| compound | symmetry | system | method | remark | result | lab value |
|---|---|---|---|---|---|---|
| beta-NaS | - | -1.5% (112̄0) biaxial strain | PBEsol | doubtful | one-third of the trace of the high-frequency dielectric tensor 4.393; long-wavelength refractive index n_∞ averaged over polarisation directions 2.096 | - |
| Na3AuO | Pm-3m | - | PW91 | doubtful | one-third of the trace of the high-frequency dielectric tensor 6.188; long-wavelength refractive index n_∞ averaged over polarisation directions 2.488 | - |
| Mg₃Zn₂S₅ | #139 | - | PBEsol | doubtful | one-third of the trace of the high-frequency dielectric tensor 7.411; long-wavelength refractive index n_∞ averaged over polarisation directions 2.722 | - |
| CdSnS₂ | #160 | - | PBE+D3(BJ) | doubtful | one-third of the trace of the high-frequency dielectric tensor 9.259; long-wavelength refractive index n_∞ averaged over polarisation directions 3.043 | - |
| Al₆P₂NAs₃ | #157 | - | PBE | doubtful | one-third of the trace of the high-frequency dielectric tensor 8.937; long-wavelength refractive index n_∞ averaged over polarisation directions 2.989 | - |
| ZrO₂ | #137 | - | PBE | - | one-third of the trace of the high-frequency dielectric tensor 5.519 | electronic permittivity 4.9 (tetragonal, average over directions) |
| WMoS₂Se₂ | #187 | - | PBE+D3(BJ) | doubtful | one-third of the trace of the high-frequency dielectric tensor 13.06; long-wavelength refractive index n_∞ averaged over polarisation directions 3.614 | - |
| Al₂PAs | #156 | +1.5% (0001) biaxial strain | PBEsol+D4 | - | one-third of the trace of the high-frequency dielectric tensor 8.993; long-wavelength refractive index n_∞ averaged over polarisation directions 2.999; n_e − n_o -0.030 | - |
| Ca2ZnN2 | I4/mmm | - | PBEsol | doubtful | one-third of the trace of the high-frequency dielectric tensor 6.452; long-wavelength refractive index n_∞ averaged over polarisation directions 2.540 | - |
| Mo₂S₃Se | #156 | under uniaxial strain of +1% in the [112̄0] direction, other dimensions fixed | PBE+D3(BJ) | doubtful | one-third of the trace of the high-frequency dielectric tensor 13.29; long-wavelength refractive index n_∞ averaged over polarisation directions 3.646 | - |
| wurtzite GaP | - | +1.5% biaxial (0001) strain at constant perpendicular cell length | PBE | doubtful | one-third of the trace of the high-frequency dielectric tensor 10.62 | unstrained GaP (F-43m): electronic permittivity 9.1 (optical dielectric constant) |
| CuAu-ordered GaAlAs₂ | #115 | - | PBE | doubtful | one-third of the trace of the high-frequency dielectric tensor 11.98 | - |
| AgAu₃O₂ | #166 | - | PBEsol | doubtful | one-third of the trace of the high-frequency dielectric tensor 10.42; long-wavelength refractive index n_∞ averaged over polarisation directions 3.228 | - |
| CaZnO₂ | #156 | -1.5% (112̄0) biaxial strain | r²SCAN | - | one-third of the trace of the high-frequency dielectric tensor 3.775; long-wavelength refractive index n_∞ averaged over polarisation directions 1.943 | - |
| GeSiO₄ | #216 | constrained to the ZrSiO₄ lattice | PBEsol | doubtful | one-third of the trace of the high-frequency dielectric tensor 2.641; long-wavelength refractive index n_∞ averaged over polarisation directions 1.625 | - |
| In2Al3P5 | Imm2 | -1% biaxial strain in the (100) plane | PBEsol | doubtful | one-third of the trace of the high-frequency dielectric tensor 9.229 | - |
| HgInGaTe₄ | #82 | - | PBE | doubtful | one-third of the trace of the high-frequency dielectric tensor 11.10; long-wavelength refractive index n_∞ averaged over polarisation directions 3.331 | - |
| β-Si₃N₄ | #176 | - | r²SCAN | - | one-third of the trace of the high-frequency dielectric tensor 4.032; long-wavelength refractive index n_∞ averaged over polarisation directions 2.008; n_e − n_o 0.022 | electronic permittivity 4, refractive index 2.11 (β, at 589 nm, along c) |
| rock-salt MgS | Fm-3m | - | LDA | - | one-third of the trace of the high-frequency dielectric tensor 5.597; long-wavelength refractive index n_∞ averaged over polarisation directions 2.366; n_e − n_o 0.000 | electronic permittivity 5.1 (rock salt), refractive index 2.271 (B1, at 589 nm) |
| CdRh2O4 | Fd-3m | on the lattice of ZnRh2O4 | r²SCAN | - | one-third of the trace of the high-frequency dielectric tensor 7.230; long-wavelength refractive index n_∞ averaged over polarisation directions 2.689; n_e − n_o 0.000 | - |
| CdHgZn₂S₄ | #156 | - | PBE | doubtful | one-third of the trace of the high-frequency dielectric tensor 7.299; long-wavelength refractive index n_∞ averaged over polarisation directions 2.702 | - |
| Cd₃MgS₂Se₂ | #35 | - | PBEsol | doubtful | one-third of the trace of the high-frequency dielectric tensor 6.235; long-wavelength refractive index n_∞ averaged over polarisation directions 2.497 | - |
| chalcopyrite-type NaPN₂ | - | -2.4% biaxial (001) strain at constant perpendicular cell length | LDA | - | one-third of the trace of the high-frequency dielectric tensor 4.019; long-wavelength refractive index n_∞ averaged over polarisation directions 2.005; n_e − n_o 0.000 | - |
| Zn3SeTe2 | P3m1 | - | LDA | doubtful | one-third of the trace of the high-frequency dielectric tensor 9.525 | - |
| ZnSnO₃ | #155 | - | PBE | doubtful | one-third of the trace of the high-frequency dielectric tensor 4.964; long-wavelength refractive index n_∞ averaged over polarisation directions 2.228 | - |
| Mg2CdZnO4 | P3m1 | at 6 GPa | r²SCAN | - | one-third of the trace of the high-frequency dielectric tensor 3.671 | - |
| AlSb | F-43m | -3% uniaxial strain along [001] | PBE | - | one-third of the trace of the high-frequency dielectric tensor 11.71 | unstrained AlSb (F-43m): electronic permittivity 10.2 (optical dielectric constant) |
| TiSiC₂ | #186 | - | PBEsol | doubtful | one-third of the trace of the high-frequency dielectric tensor 13.06; long-wavelength refractive index n_∞ averaged over polarisation directions 3.614 | - |
| greenockite (CdS) | - | - | PBEsol | doubtful | one-third of the trace of the high-frequency dielectric tensor 6.263; long-wavelength refractive index n_∞ averaged over polarisation directions 2.503 | electronic permittivity 5.3 (hexagonal, 298 K), refractive index 2.5 (visible spectrum) |
| sphalerite (ZnS) | - | - | PBE | - | one-third of the trace of the high-frequency dielectric tensor 5.937 | electronic permittivity 5 (zincblende) |
| rock-salt CaTe | #225 | - | PBEsol | - | one-third of the trace of the high-frequency dielectric tensor 6.870; long-wavelength refractive index n_∞ averaged over polarisation directions 2.621; n_e − n_o 0.000 | - |
| GaN | - | constrained to the AlN lattice | PBE | - | one-third of the trace of the high-frequency dielectric tensor 5.382; long-wavelength refractive index n_∞ averaged over polarisation directions 2.320; n_e − n_o 0.019 | unstrained GaN (wurtzite, P63mc): electronic permittivity 5.35 (high-frequency), refractive index 2.33 (visible range) |